DFT results

Sr2FeGaF9 (strontium iron gallium fluoride) (P21, no. 4) by PBE+U => length of lattice vector a 5.758 Å, lattice constant b 7.575 Å, unit cell dimension c 8.680 Å, cell angle beta (conventional cell) 92.70 °
Ba3TiSn2O9 (P-3m1) by PBEsol => volume per atom 13.6 A^3/atom
ordered W0.5Mo0.5Se2 (P-6m2, no. 187), (0001) biaxial strain, ε = -3.6% by rev-vdW-DF2 => E_strain 39.80 meV atom⁻¹, mean biaxial stress (tension positive) -9.043 GPa
LuSc2F9 (lutetium scandium fluoride) (Cmmm, no. 65) by PBEsol => volume per atom 17.3 A^3/atom
C2 Si1 W1 (P3m1, no. 156), P3m1 ordering, 12% unlike pairs by PET-OMat-S (machine-learned potential) => energy per atom referenced to the P63mc atomic arrangement -110.2 meV atom⁻¹
CuAu-ordered GaP0.5As0.5, (001) biaxial strain, ε = -0.8% by PBE => lattice strain Δd/d0 of the (001) planes 0.666 %
barium indium niobate (P4/mmm, no. 123) by PBEsol (remark: without LO-TO splitting) => maximum zone-center phonon frequency (no LO-TO splitting) 722 1/cm
CdSn5O6 (cadmium tin oxide), sheet, with the lattice vectors of MgSn5O6 by PBE0@PBE => computed Eg^dir 3.153 eV
anatase TiO2 (I41/amd), -3% biaxial strain in the (110) plane by HSE06 => computed Eg^dir 3.773 eV [experiment: unstrained TiO2 (anatase, I41/amd): smallest direct gap = 3.98 eV (experiment quoted from earlier work)]
MnFe6Co (P4/mmm), -1% biaxial strain in the (001) plane by MEAM (force field) => volume per atom 11.7 A^3/atom
Ga2 S2 Te1 (I41md, no. 109), (001)-plane biaxial strain: +2.4%, cell clamped out of plane by HSE06@PBE => computed band-gap energy 2.96 eV
Bi2 Ge1 Te4, sheet by PBEsol => computed band-gap energy 0.93 eV
I1 Nb1 P1 (P-6m2, no. 187) by LDA => volume per atom 21.5 A^3/atom
S1 Se1 W1, sheet, +1.6% in-plane biaxial strain by PBEsol => E_strain 7.501 meV atom⁻¹, avg. in-plane σ2D (tension > 0) 2.532 N/m
MgCuO2 (P-6m2) by MACE-MPA-0 (machine-learned potential) (remark: without LO-TO splitting) => maximum zone-center phonon frequency (no LO-TO splitting) 496 1/cm
MgZrO3 (C2/m) by PBE => computed band-gap energy 4.04 eV